DFT results

formula & space group & observed & method & remark & result \\
\hline
K2CrTe3O12 & C2/m & - & r2SCAN & - & m* of holes at 2° from the a-axis 3.3 mₑ; hole mass along the b-axis 3.3 mₑ \\
AgVO(AsO₄) & #15 & - & r2SCAN+U & - & electron effective mass along a direction 3° from [001] 0.61 mₑ; CB effective mass m_e* at 3° from the a* direction 8.7 mₑ \\
PtC₄O₂N₂H₁₀Cl₂ & #2 & volume 10.93 Å³/atom (100 K, diffraction) & r2SCAN+rVV10 & - & cell volume per atom 10 A^3/atom \\
VMn2Co & P4/mmm & - & r2SCAN & - & resistivity × MFP, worst axis 15.1 ×10⁻¹⁶ Ω m²; transport spin polarization P_t -4 % \\
Ba₆SrPt & #12 & - & r2SCAN & - & cell volume per atom 59 A^3/atom \\
CdCoFeF₆ & #102 & - & r2SCAN+U & - & E_f -2.4 eV atom⁻¹ \\
CrO(PO₄) & #85 & - & r2SCAN+U+rVV10 & - & effective mass of conduction electrons within the a–b plane 2.4 mₑ; m_e* along c 15 mₑ \\
SbO₂(OH) & #43 & - & r2SCAN & - & hole effective mass along a 8.3 mₑ; hole mass along the b-axis 8.4 mₑ; hole effective mass along [001] 8.8 mₑ \\
Sr₃Mg₁₁ & #71 & - & r2SCAN & - & electronic density of states at the Fermi level N(E_F) 0.55 per eV per atom \\
In₃Se & #74 & - & r2SCAN+rVV10 & - & In 5s projected DOS at the Fermi level (states/eV per In atom) 0.085; In 5p projected DOS at the Fermi level (states/eV per In atom) 0.35; Se 4p projected DOS at the Fermi level (states/eV per Se atom) 0.17 \\
Cs₇Au₅O₂ & #71 & volume 35.40 Å³/atom (diffraction) & r2SCAN & - & cell volume per atom 36 A^3/atom \\
Y₂Ir₃CuP₄ & #115 & - & r2SCAN & - & plasma energy ħω_p 4.11 eV; root-mean-square Fermi velocity 5.21 ×10⁵ m/s; ρ_0λ product 16.6 ×10⁻¹⁶ Ω m²; minimum plasma frequency 2.59 eV; max. plasma freq. 4.69 eV; resistivity–mean free path product along the best axis 12.6 ×10⁻¹⁶ Ω m² \\
YbSbO₃ & #148 & - & r2SCAN & - & E above hull 186 meV per atom; energy of cohesion 4.93 eV atom⁻¹; volumetric mass density 7.55 g cm⁻³; ΔE_f with SOC -2.324 eV atom⁻¹ \\
Li4Co3MnO8 & P-1 & - & r2SCAN+U & - & E_f -1.8 eV atom⁻¹ \\
La₄AgTe₃ & #13 & - & r2SCAN+rVV10 & - & electronic density of states at the Fermi level N(E_F) 0.82 per eV per atom \\
La₂IrAl₈ & #123 & - & r2SCAN & - & DOS at the Fermi level (SOC included) 0.30 per eV per atom; cohesive energy with SOC 4.39 eV atom⁻¹ \\
Mn₅NiRh₄ & #123 & - & r2SCAN & - & Mn 3d electron count per atom (filled states) 5.5; occupied Mn 3d band center relative to the Fermi level -2.61 eV; Ni 3d electron count per atom (filled states) 8.8; occupied Ni 3d band center relative to the Fermi level -2.53 eV; Rh 4d electron count per atom (filled states) 8.4; occupied Rh 4d band center relative to the Fermi level -2.58 eV \\
La₂PdSb₂ & #186 & - & r2SCAN+rVV10 & - & real relative permittivity (n² − k²) at 633 nm 6.6; optical dielectric constant (imaginary part, 633 nm) 12 \\
CsRb₂AlBi₂ & #72 & - & r2SCAN+rVV10 & - & E_f -0.4 eV atom⁻¹ \\
HfMo₂ & #194 & HfMo2 (Fd-3m): volume 17.90 Å³/atom (diffraction) & r2SCAN & - & cell volume per atom 18 A^3/atom \\
Sr₈AuN₄ & #166 & - & r2SCAN+rVV10 & - & elastic stiffness constant C11 77.2 GPa; elastic stiffness constant C12 24.9 GPa; elastic stiffness constant C13 13.4 GPa; elastic stiffness constant C33 59.5 GPa; elastic stiffness constant C44 8.9 GPa; elastic stiffness constant C14 -3.2 GPa \\
NiVF₆ & #2 & - & r2SCAN+U & - & elastic stiffness constant C24 -25.2 GPa; elastic stiffness constant C25 -4.3 GPa; elastic stiffness constant C26 -1.1 GPa; elastic stiffness constant C34 -0.9 GPa; elastic stiffness constant C35 -0.4 GPa; elastic stiffness constant C36 -1.1 GPa \\
CsNaMg₂Sb₂ & #99 & - & r2SCAN+rVV10 & - & calculated E_g^dir 1.32 eV; calculated E_g (with SOC) 1.05 eV \\
V₄InC₂P & #187 & - & r2SCAN & - & V 3d electron count per atom (filled states) 3.9; occupied V 3d band center relative to the Fermi level -2.82 eV; In 5s electron count per atom (filled states) 1.1; occupied In 5s band center relative to the Fermi level -6.18 eV; In 5p electron count per atom (filled states) 2.3; occupied In 5p band center relative to the Fermi level -3.69 eV \\
PtC₁₀N₂H₈Cl₄ & #2 & - & HSE06 & - & calculated band gap 3.7 eV \\
CrCmTeO₆ & #163 & - & r2SCAN+U & - & EFG V_zz (Cr) 0.98 ×10²¹ V/m²; EFG asymmetry parameter η at the Cr site 0.00; absolute value of the nuclear quadrupole coupling constant of chromium 3.56 MHz; highest zero-field quadrupole resonance frequency of the Cr nuclei 1.78 MHz; EFG V_zz (Te) 3.01 ×10²¹ V/m²; EFG asymmetry parameter η at the Te site 0.00 \\
LiSmW₂O₈ & #2 & - & r2SCAN & 4f levels left out & E above hull 0.0 meV per atom; volumetric mass density 7.11 g cm⁻³; ΔE_f with SOC -2.715 eV atom⁻¹ \\
Mn₃PdAl₄ & #47 & - & r2SCAN & - & net magnetic moment μ 0.0 Bohr magnetons per atom \\
MgScGaS₄ & #74 & - & r2SCAN & - & energy separation between the two highest valence bands 0.00 eV \\
Tl₃Pr₂TbS₆ & #12 & - & r2SCAN+rVV10 & - & shortest Tb–S bond length 2.77 Å; shortest Pr–S bond length 2.86 Å; shortest Tl–S bond length 3.20 Å \\
La2NiRuO6 & P21/c & - & r2SCAN+U & - & average QTAIM charge of La 2.16 e; average QTAIM charge of Ni 1.34 e; average QTAIM charge of Ru 1.79 e; average QTAIM charge of O -1.24 e \\
CaAu₂ZnAl & #119 & - & r2SCAN & - & EFG V_zz (Ca) 2.18 ×10²¹ V/m²; EFG asymmetry parameter η at the Ca site 0.00; absolute value of the nuclear quadrupole coupling constant of calcium 2.15 MHz; highest zero-field quadrupole resonance frequency of the Ca nuclei 0.460 MHz; EFG V_zz (Zn) 0.08 ×10²¹ V/m²; EFG asymmetry parameter η at the Zn site 0.00 \\